crystal & symmetry & case & functional & average volume per atom [Å^3/atom] & measured \\
\hline
barium monogermanide & Cmcm & +1% [001] uniaxial strain & DFT-PBE & 34.1 & unstrained BaGe (Cmcm): volume = 32.45 Å³/atom (diffraction) \\
ZnCr$_{2}$Se$_{4}$ & Fd$\bar{3}$m & -1.6% [111] uniaxial strain & DFT-PBE & 21.0 & - \\
beta-tin & I4$_{1}$/amd & -2.4% [110] uniaxial strain & DFT-PBEsol & 27.2 & unstrained Sn (I41/amd): volume = 27.05 Å³/atom (diffraction) \\
CaSrHf$_{2}$O$_{6}$ & Amm2 & - & SevenNet-l3i5 (machine-learned potential) & 14.1 & - \\